Computed values

lithium silver chloride LiAgCl2 (R3m), (11-20) slab, 8.0 Å thick film; PBEsol; conduction band minimum below the vacuum level: 3.75 eV
thortveitite-type magnesium pyroarsenate; SevenNet-0 (machine-learned potential); volume per atom: 12.3 Å³ per atom; vs lab value: volume 11.77 Å³/atom (diffraction)
Ni-Au-Al compound Ni2Au3Al3 (P4mm); r²SCAN; computed band gap: 0.00 eV
Sb2Te3 (R-3m), sheet, 2 layers; r²SCAN+rVV10; conduction band minimum below the vacuum level: 4.22 eV
Ti2PdZn (P4mm); PET-OMat-S (machine-learned potential); volume per atom: 15.7 Å³ per atom
H2CdO2 (P-3m1); LDA; computed largest energy gap near the Fermi level: 1.412 eV; computed energy gap between occupied and unoccupied states: 1.412 eV; vs lab value: H2CdO2 (P-3m1): band gap 4.45 eV (nanostructure, 40 nm, optical absorption)
HfTiN2Cl2 (Pmm2); LDA (remark: doubtful: it includes the strain energy of another functional's geometry); formation enthalpy: -1.99 eV atom⁻¹
SnGeBi4Te8 (C2/m), sheet, 1 layer; vdW-DF-C09; ionisation energy: 5.08 eV
orthorhombic palladium diselenide, neutral vacant Se site, in the palladium-rich limit, using a cell of 24 atoms; PET-OMat-S (machine-learned potential) (remark: doubtful: it includes the strain energy of another functional's geometry); E_f: 0.70 eV
LaB2O4Cl (P-1); HSE06@PBE; computed band gap: 7.25 eV
SiTe2, In substituting for Si in a sheet, 14.3% In; LDA; work function Φ: 4.96 eV
titanium dioxide (Pnma), Ti-site vanadium, sublattice concentration 1/8; PBE; unit cell dimension a: 5.931 Å; lattice parameter b: 3.745 Å; lattice parameter c: 9.109 Å; average distance from the dopant site to its 5 nearest neighbors: 1.879 Å; volume change per atom: -1.217 %